Computed values

r²SCAN run on Mg₃La₂LuN₃O₃ in C2/m finished: ⟨dNN⟩ (La site, 6-fold coordination) = 2.564 Å
r²SCAN+rVV10 run on ReSnTeS₂Se in Cm finished: V/N = 24 Å³/atom
r²SCAN run on Sr₃MnN₃ in P6₃/m finished: lattice parameter a = 7.669 Å, cell parameter along the c axis = 5.261 Å, D_calc = 4.459 g/cc, mean distance to the closest neighbouring atom = 2.130 Å, minimum first-shell coordination distance d_min of Sr = 2.649 Å, maximum distance from Sr to its first-shell neighbors = 2.847 Å; vs measured: a = 7.642 Å
r²SCAN run on scheelite SrWO₄ in I4₁/a, [110] axis strained uniaxially by +1.5% finished: V/N = 15 Å³/atom